Within rVV10, ordered CrS<sub>1.5</sub>Se<sub>0.5</sub> (space group P3m1, #156) (under 6 GPa pressure) is found to have a volume per atom of 15.9 Å³/atom. Within PET-MAD-S 1.6 (machine-learned potential), Ti<sub>2</sub>MoRuN<sub>2</sub> (space group Imm2, #44) is found to have a volume per atom of 11.8 Å³/atom. Within r2SCAN+rVV10, ordered In<sub>0.75</sub>Ga<sub>0.25</sub>Se<sub>0.75</sub>S<sub>0.25</sub> (space group R3m, #160) (under 3 GPa pressure) is found to have a calculated energy band gap of 0.92 eV. Ta<sub>2</sub>FeCoPd<sub>4</sub> (space group Cmmm, #65) was studied in GGA-PBEsol, where its volume per atom equals 14.1 Å³/atom. Within r²SCAN, CaSe3 (space group Cmcm) is found to have a formation energy of -0.96 eV atom⁻¹. Tl<sub>2</sub>HSBr (space group P2<sub>1</sub>/m, #11) (uniaxially strained by +2% along [100]) was studied in r²SCAN (remark: without LO-TO splitting), where its highest phonon wavenumber at q = 0 (without LO–TO splitting) equals 2623 cm⁻¹. Within PET-OMAD-S (machine-learned potential), ordered W<sub>0.5</sub>Mo<sub>0.5</sub>Ru (space group I4/mmm, #139) is found to have a G<sub>H</sub> of 105.4 GPa, an E<sub>VRH</sub> of 283.1 GPa, an elastic constant C<sub>11</sub> of 379.4 GPa, an elastic constant C<sub>12</sub> of 259.1 GPa, an elastic constant C<sub>13</sub> of 259.1 GPa and an elastic constant C<sub>33</sub> of 402.0 GPa. Within WC, Co<sub>5</sub>In<sub>3</sub> (space group Im-3m, #229) is found to have an average DOS within approximately ±0.4 eV of the Fermi level of 1.203 states/eV per atom, a spin polarization near E<sub>F</sub> of -54.44 % and a highest spin moment of any atom of 1.892 μB. Pb<sub>3</sub>CdS<sub>2</sub>Se<sub>2</sub> (space group R3m, #160) (uniaxially strained by -3% along [11-20]) was studied in r²SCAN (remark: without LO-TO splitting), where its highest phonon wavenumber at q = 0 (without LO–TO splitting) equals 239 cm⁻¹. ordered Mg<sub>0.5</sub>Zn<sub>0.5</sub>Se<sub>0.25</sub>Te<sub>0.75</sub> (space group Cm, #8) was studied in LDA (remark: doubtful: it includes the strain energy of another functional's geometry), where its formation energy equals -0.66 eV atom⁻¹. Within PET-OMat-S (machine-learned potential), Li<sub>2</sub>CdSiSe<sub>4</sub> (space group I-4, #82) (uniaxially strained by -0.8% along [100]) (remark: without LO-TO splitting) is found to have a highest phonon wavenumber at q = 0 (without LO–TO splitting) of 398 cm⁻¹. Within SCAN, PdAgAl2 (space group P4/mmm) is found to have an average DOS within approximately ±0.2 eV of the Fermi level of 0.205 states/eV per atom and a mean Fermi velocity ⟨v<sub>F</sub>⟩ of 12.05 10⁵ m/s. Within PBEsol0, alpha-SnSe (space group Pnma) is found to have a calculated energy band gap of 1.60 eV. As measured, it has a band gap of 0.88 eV (polycrystal, 95% dense, UV-Vis-NIR reflectance). ZrNbCN (space group Pmma, #51) was studied in PBEsol+DMFT, where its calculated energy band gap equals 0.00 eV. Within BLYP, CaAl2La (space group Fm-3m) is found to have an average DOS within approximately ±0.2 eV of the Fermi level of 0.797 states/eV per atom, a mean Fermi velocity ⟨v<sub>F</sub>⟩ of 4.357 10⁵ m/s, a G<sub>H</sub> of 23.78 GPa, an E<sub>VRH</sub> of 59.16 GPa, an elastic constant C<sub>11</sub> of 54.95 GPa and an elastic constant C<sub>12</sub> of 30.25 GPa. TaW5 (space group Cmmm) (-2.4% uniaxial strain along [001]) was studied in GGA-PBEsol, where its calculated energy band gap equals 0.00 eV.